Computed values

At the HSE06 level, ferroselite (FeSe2) (+1.2% biaxial strain in the (100) plane) shows a theoretical energy band gap of 1.56 eV. Experimentally, unstrained FeSe2 (Pnnm) has a band gap of 0.9 eV.
According to PBEsol, α-Ti has a density of states within about 0.2 eV of the Fermi energy of 1.064 states/eV per atom, a mean carrier speed at the Fermi energy of 2.761 10⁵ m/s, a ħω_p (directional average) of 3.942 eV, an in-plane Drude plasma frequency of 3.909 eV, a Drude ħω_p (c-axis component) of 4.008 eV and a bulk resistivity × MFP, directional mean of 11.40 10⁻¹⁶ Ω m². As measured, it has a plasma energy of 2.52 eV (Drude fit by eye to infrared optical constants).
According to GFN1-xTB (tight binding), wurtzite BP (remark: without LO-TO splitting) has a highest Γ-point phonon frequency of 789 cm-1. When BP (zinc blende, F-43m) is measured, the highest zone-centre phonon is 794 cm⁻¹ (300 K, Raman scattering).
According to r²SCAN0, cubic SrF2 has a theoretical direct gap Eg,dir of 10.31 eV.